DFT results

formula; symmetry; case; functional; remark; atomic volume [A^3/atom]; expt.
Ca2AuP; Fm-3m, no. 225; -; LDA; -; 21; -
WTiSe3Te; P3m1, no. 156; -1.5% (0001) biaxial strain; r2SCAN+D3(BJ); -; 22; -
Mg5S4Te; I-4m2, no. 119; +1% (001) biaxial strain; MACE-MPA-0 (machine-learned potential); -; 26; -
Ag2HfCl6; P-31m, no. 162; -; rVV10; -; 26; -
In2Ga3P5; R3m, no. 160; -; r2SCAN; -; 22; -
ZrTiO4 (zirconium titanate); C2, no. 5; -1.5% (001) biaxial strain; r2SCAN; -; 13; -
HfO2 (hafnium(IV) oxide); Pa-3, no. 205; -; OFR2; -; 11; HfO2 (P21/c): volume 11.53 Å³/atom (diffraction)
LaMn2Ga2; I4/mmm, no. 139; -; HSE06; not the ground state; 22; -
TaNbMo2; P4/mmm, no. 123; -; LDA; -; 16; -
SrAu4ZnIn; I-4m2, no. 119; -; HSE06; -; 20; -
Be2Zn2TeSe3; Pm, no. 6; +1% (100) biaxial strain; r2SCAN+SOC; -; 22; -
NiAu3; P4/mmm, no. 123; -3% (001) biaxial strain; EAM (force field); -; 15; -
Sn4PbSeTe4; Cm, no. 8; -; HSE06; -; 32; -
ZnGeN2; I-42d; +0.5% biaxial strain in the (001) plane; r2SCAN; -; 11; unstrained ZnGeN2 (Pna21): volume 11.40 Å³/atom (diffraction)
AgCu8; I4/mmm, no. 139; -; PBEsol; -; 12; -
Ag2HgGeSe3Te; Cm, no. 8; -; HSE06; -; 28; -
InAl2N3; I-4m2, no. 119; -; r2SCAN; -; 12; -
Cu4Hg2SiGeS8; Pm, no. 6; -; r2SCAN; -; 20; -
Sc4C2SbTe; P-6m2, no. 187; -; vdW-DF2; -; 19; -
Si7Ge9; P3m1, no. 156; -; PBEsol; -; 21; -
PbHg4Se4Te; I-4m2, no. 119; -; LDA; -; 31; -
PdNiBi; P-62m, no. 189; -; optPBE-vdW; -; 19; -
AgRu7; P4/mmm, no. 123; -; OFR2; -; 14; -
Cd2Zn2STe3; P3m1; -; SCAN; -; 29; -